Simulation summary

Formula & Space group & System & experimental value & Theory & Remark & Result \\
\hline
Ta4VN5 & P-6m2 & -1.6% biaxial strain in the (0001) plane & - & r²SCAN & - & lattice constant a 2.865 Å; lattice constant c 14.27 Å; density 13.83 g/cm³; mean distance to the nearest neighbour 2.174 Å; shortest distance from Ta to its first shell of neighbours 2.200 Å; longest distance from Ta to its first shell of neighbours 2.208 Å \\
Nb$_{2}$Ni$_{2}$GeSi$_{3}$ & Pm, #6 & - & - & SevenNet-l3i5 (machine-learned potential) & doubtful: it relaxed to a cell whose proportions differ from the given one's by over 8% & lowest optical phonon at the zone centre (negative if imaginary) 112.6 cm⁻¹ \\
Li2HfWO6 & R3 & - & - & PET-OMat-S (machine-learned potential) & - & volume 11.0 Å³ per atom \\
Ti2SiGe & Pmmm & - & - & r²SCAN & - & lattice constant a 3.653 Å; lattice constant b 3.776 Å; lattice constant c 4.424 Å; density 5.346 g/cm³; mean distance to the nearest neighbour 2.627 Å \\
RbBiRu2O6 & P4/mmm & - & - & revPBE & doubtful: it includes the strain energy of another functional's geometry & formation energy -0.88 eV per atom \\
yttrium orthotantalate (YTaO$_{4}$) & I-4m2, #119 & ε$_{biax}$ = +0.8% in the (001) plane & - & MACE-MPA-0+D3(BJ) (machine-learned potential) & - & energy relative to the unstrained cell 1.430 meV/atom; mean in-plane stress, positive in tension 1.900 GPa \\
Ti$_{2}$TaCu$_{6}$Pt$_{3}$ & Pmm2, #25 & - & - & r²SCAN & - & density of states within about 0.4 eV of the Fermi level 1.000 states/eV per atom \\
Ge5Si3 & P3m1 & +3.6% uniaxial strain along [1-100] & - & PBE & - & energy relative to the unstrained cell 11.40 meV/atom; uniaxial stress, positive in tension 4.497 GPa \\
phenacite-type germanium(IV) nitride & - & ε$_{biax}$ = +1.2% in the (0001) plane & - & WC & - & theoretical band gap 1.59 eV \\
HfZrO4 & P-4m2 & at 9 GPa & - & PBEsol & - & lowest optical phonon at the zone centre (negative if imaginary) 126.8 cm⁻¹ \\
Al$_{3}$NPSb & P3m1, #156 & +3% [11-20] uniaxial strain & - & TPSS & - & volume 19.5 Å³ per atom \\
TlGaPAs & Pmm2 & -0.75% biaxial strain in the (001) plane & - & PBEsol & - & volume 24.6 Å³ per atom \\
CuAu-ordered InGaSb$_{2}$ & - & - & - & PBE & without LO-TO splitting & highest zone-center phonon 191 cm⁻¹ \\
Cd3SeTe2 & P3m1 & at 6 GPa & - & HSE06@PBE & - & theoretical smallest direct gap 1.216 eV \\
TiCr$_{3}$Se$_{6}$ & R3, #146 & - & - & rev-vdW-DF2+U & doubtful: the average over energy may be far from the value at the Fermi level itself, and can even change the other way & density of states within about 0.2 eV of the Fermi level 0.425 states/eV per atom; spin polarisation near the Fermi level -32.47 % \\
La$_{3}$Ge$_{2}$N$_{3}$O$_{4}$ & Immm, #71 & - & - & MACE-MPA-0 (machine-learned potential) & - & volume 13.1 Å³ per atom \\
Pt$_{4}$GeSi$_{3}$ & Pmn2$_{1}$, #31 & ε$_{biax}$ = +2.4% in the (010) plane & - & PBEsol & - & longest distance from Ge to its first shell of neighbours 2.970 Å; strain normal to the (010) plane -2.344 % \\
Co$_{5}$Cu & P-6m2, #187 & ε$_{biax}$ = -3% in the (0001) plane & - & SevenNet-0 (machine-learned potential) & - & energy relative to the unstrained cell 24.61 meV/atom; mean in-plane stress, positive in tension -12.23 GPa \\
WC-type molybdenum monocarbide & - & - & - & SevenNet-l3i5 (machine-learned potential) & without LO-TO splitting & highest zone-center phonon 506 cm⁻¹ \\
titanium orthosilicate (TiSiO$_{4}$) & P2, #3 & [100]–[001] shear strain: +3% & - & PBEsol & doubtful & electron effective mass 4.92 electron masses \\
EuTiGe2 & Cmmm & - & - & PBE+U & - & lattice constant a 6.002 Å; lattice constant b 21.05 Å; lattice constant c 8.393 Å \\
strontium disilicide (SrSi$_{2}$) & P6/mmm, #191 & - & SrSi2 (P4332): volume = 23.26 Å³/atom (diffraction) & PBE+D3(BJ) & - & volume 22.1 Å³ per atom \\
Pb$_{2}$GeSiO$_{8}$ & Cmm2, #35 & - & - & PBEsol & without LO-TO splitting & highest zone-center phonon 755 cm⁻¹ \\
Pt$_{4}$GeHf & P-6m2, #187 & - & - & PBEsol & - & formation energy -0.59 eV per atom \\